CdZn₂STeSe in Cm
functional: PET-MAD-S 1.6 (machine-learned potential)
average volume per atom: 25.4 Å³ per atom

ZrCoCu₂ in I4/mmm
functional: EAM (force field)
remark: doubtful: it relaxed to a cell whose proportions differ from the given one's by over 8%
average volume per atom: 13.5 Å³ per atom

padmaite (PdBiSe)
functional: PET-MAD-S 1.6 (machine-learned potential)
average volume per atom: 23.0 Å³ per atom

Zr₈PdPt₇Sn₂Ge₂Si₄ in Cm
functional: DFT-HSE06
average volume per atom: 19.6 Å³ per atom

BaIrIn₄ in Pmma
functional: DFT-PBEsol
average volume per atom: 24.7 Å³ per atom
lab value: volume 25.03 Å³/atom (273 K, diffraction)

Ti₄Ru in R3̄m
functional: DFT-r2SCAN
average volume per atom: 15.9 Å³ per atom

Li₄Pb₂SnGeS₄Se₄ in P2
functional: PET-OMat-S (machine-learned potential)
average volume per atom: 23.8 Å³ per atom

ScIr₂Ga₄ in R3̄m
functional: DFT-r2SCAN
average volume per atom: 16.0 Å³ per atom